Crystal & Space group & System & experimental value & Functional & Remark & Result \\
\hline
PtCu6 & R-3m & -2% biaxial strain in the (0001) plane & - & optB88-vdW & - & electronic density of states near the Fermi level (within about 0.2 eV) 0.310 states/eV per atom \\
Pt2SSe3 & P3m1 & - & - & r2SCAN+rVV10 & doubtful & electronic density of states near the Fermi level (within about 0.2 eV) 0.137 states/eV per atom \\
NbMoPt2 & Pm & -1% biaxial strain in the (001) plane & - & LAK & - & electronic density of states near the Fermi level (within about 0.2 eV) 0.818 states/eV per atom \\
orthorhombic titanium niobium germanide TiNbGe$_{4}$ & F222, #22 & external pressure of 10 GPa & - & PBE & - & electronic density of states near the Fermi level (within about 0.2 eV) 0.318 states/eV per atom \\
hexagonal nickel silicide NiSi & P6$_{3}$/mmc, #194 & - & - & PBE & - & electronic density of states near the Fermi level (within about 0.2 eV) 0.447 states/eV per atom; ⟨v$_{F}$⟩ 7.049 10⁵ m/s \\
α-Co & - & - & ordered moment = 1.71 μB (powder, for Co) & PBE & - & electronic density of states near the Fermi level (within about 0.2 eV) 0.884 states/eV per atom; ⟨v$_{F}$⟩ 3.350 10⁵ m/s; spin polarization around the Fermi energy -64.74 %; largest on-site spin moment 1.661 μB \\
RbScNb2O6 & I-42m & - & - & PBE & - & electronic density of states near the Fermi level (within about 0.2 eV) 0.612 states/eV per atom \\
monoclinic cobalt palladium nickel germanide CoPd$_{2}$NiGe$_{4}$ & Pm, #6 & external pressure of 12 GPa & - & PBE & - & electronic density of states near the Fermi level (within about 0.2 eV) 0.281 states/eV per atom \\
trigonal intermetallic RuCoNi & P3m1, #156 & - & - & r2SCAN & - & electronic density of states near the Fermi level (within about 0.2 eV) 1.141 states/eV per atom; ⟨v$_{F}$⟩ 3.234 10⁵ m/s; spin polarization around the Fermi energy -17.81 %; largest on-site spin moment 1.964 μB \\
TaSi2 & I4/mmm & - & - & r2SCAN & - & electronic density of states near the Fermi level (within about 0.2 eV) 0.262 states/eV per atom; ⟨v$_{F}$⟩ 8.145 10⁵ m/s \\
tetragonal calcium cadmium oxide CaCdO$_{2}$ & P4/mmm, #123 & - & - & PBE+U & - & electronic density of states near the Fermi level (within about 0.2 eV) 0.091 states/eV per atom \\
orthorhombic intermetallic MoAg & Cmmm, #65 & - & - & PBEsol & - & electronic density of states near the Fermi level (within about 0.2 eV) 0.728 states/eV per atom \\
orthorhombic intermetallic LuGaSn & Imma, #74 & - & - & r2SCAN & - & electronic density of states near the Fermi level (within about 0.2 eV) 0.466 states/eV per atom \\
orthorhombic gold copper antimonide AuCuSb & Pmm2, #25 & -1% (001) biaxial strain & - & r2SCAN & - & electronic density of states near the Fermi level (within about 0.2 eV) 0.350 states/eV per atom \\
monoclinic nickel tin antimonide Ni$_{3}$Sn$_{2}$Sb$_{2}$ & C2/m, #12 & - & - & PBEsol & - & electronic density of states near the Fermi level (within about 0.2 eV) 0.408 states/eV per atom \\
hexagonal intermetallic Ru$_{3}$Co$_{3}$Al$_{2}$ & P$\bar{6}$m2, #187 & - & - & vdW-DF2 & - & electronic density of states near the Fermi level (within about 0.2 eV) 1.371 states/eV per atom; spin polarization around the Fermi energy -28.86 %; largest on-site spin moment 1.330 μB \\
orthorhombic potassium lanthanum silicide KLaSi$_{4}$ & Pmmm, #47 & +3% (100) biaxial strain & - & r2SCAN & - & electronic density of states near the Fermi level (within about 0.2 eV) 0.354 states/eV per atom \\
tetragonal intermetallic MnWAl$_{2}$ & P4/mmm, #123 & lattice fixed to that of MnFeAl$_{2}$ & - & PBE & - & electronic density of states near the Fermi level (within about 0.2 eV) 0.847 states/eV per atom; ⟨v$_{F}$⟩ 3.660 10⁵ m/s; spin polarization around the Fermi energy -23.30 %; largest on-site spin moment 2.332 μB \\
trigonal WSiC$_{2}$ & P3m1, #156 & -1% (0001) biaxial strain & - & LDA & doubtful: the average over energy may be far from the value at the Fermi level itself, and can even change the other way & electronic density of states near the Fermi level (within about 0.2 eV) 0.317 states/eV per atom \\
orthorhombic Nb$_{3}$Mo$_{2}$CN$_{4}$ & Amm2, #38 & - & - & r2SCAN & - & electronic density of states near the Fermi level (within about 0.2 eV) 0.197 states/eV per atom \\
hexagonal intermetallic Zn$_{5}$Ga & P$\bar{6}$m2, #187 & -1.5% [1$\bar{1}$00] uniaxial strain & - & WC & doubtful: the k-mesh, or the interpolation on it, may be too coarse & electronic density of states near the Fermi level (within about 0.2 eV) 0.257 states/eV per atom \\
orthorhombic Zr$_{3}$CN$_{2}$ & Immm, #71 & -2% [001] uniaxial strain & - & PBEsol & - & electronic density of states near the Fermi level (within about 0.2 eV) 0.280 states/eV per atom; total energy per atom referenced to zero strain 6.697 meV atom⁻¹; uniaxial stress σ (positive in tension) -8.654 GPa \\
tetragonal vanadium cobalt boride VCoB$_{2}$ & I$\bar{4}$m2, #119 & - & - & r2SCAN & - & electronic density of states near the Fermi level (within about 0.2 eV) 0.435 states/eV per atom \\
monoclinic lanthanum yttrium cobalt phosphide LaYCo$_{4}$P$_{4}$ & C2/m, #12 & +2% (001) biaxial strain & - & PBE & - & electronic density of states near the Fermi level (within about 0.2 eV) 0.471 states/eV per atom; spin polarization around the Fermi energy 7.04 %; largest on-site spin moment 0.777 μB; total energy per atom referenced to zero strain 9.085 meV atom⁻¹; mean biaxial stress (tension positive) 4.846 GPa \\